formula, space group, case, theory, volume [Å^3/atom], expt.
Cr10ReW, P-1, (001) in-plane biaxial strain of +1%, HSE06, 12.0, -
HgTe, P6422, -, vdW-DF2, 37.1, HgTe (F-43m): volume 33.70 Å³/atom (diffraction)
1T-TiSe2, P-3m1, -, r²SCAN+rVV10, 22.1, volume 21.60 Å³/atom (diffraction)
ordered Zr0.5Ti0.5S2, P2/m, (100) in-plane biaxial strain of -3%, MACE-MPA-0+D3(BJ) (machine-learned potential), 20.0, -
CuTa2O6, Cmmm, -, r2SCAN, 11.5, -
CrRh10V, Imm2, -, SevenNet-0 (machine-learned potential), 14.0, -
C4H12Cl2PtS2, P21/c, -, HSE06+D3, 11.7, -
Hf4MnPd3, P4/mmm, -, PET-OMat-S (machine-learned potential), 17.6, -
BCo6Hf2, Fm-3m, -, PET-OMat-S (machine-learned potential), 11.8, -
FeTi4, I4/m, -, r2SCAN, 15.3, -
AlCa2NbO6, C2/m, -, SevenNet-0 (machine-learned potential), 11.5, -
CuGa2MnPd4, P4/mmm, -, PET-OMat-S (machine-learned potential), 14.5, -
AuIn4Ni2, R-3m, -, r2SCAN, 19.7, -
HfIn2MgO6, R-3, -, r2SCAN, 12.4, -
Pt2Se3Te3Ti, P3m1, -, rVV10, 24.7, -
Cd2Hg2STe3, P3m1, (0001) in-plane biaxial strain of +0.5%, rev-vdW-DF2, 34.1, -
CsCu2H3O10S2, C2/m, -, PBEsol, 12.6, -
As2Y3, R-3m, -, HSE06, 27.9, -
Au2Cu, Cmcm, -1% biaxial strain in the (001) plane, PET-MAD-S 1.6 (machine-learned potential), 15.7, -
LaPS, Pnma, -1.5% strain applied along the [100] axis, PET-MAD-S 1.6 (machine-learned potential), 23.5, -
ZnSnN2, R3m, started as Cm, rev-vdW-DF2, 13.8, -
Pb4SnSe2Te3, Imm2, -, PET-OMat-S (machine-learned potential), 32.8, -
MgZnS2, P3m1, -, r2SCAN, 21.1, -
CoNiSi4, Pmmn, (100) in-plane biaxial strain of +3%, MACE-MPA-0 (machine-learned potential), 13.6, -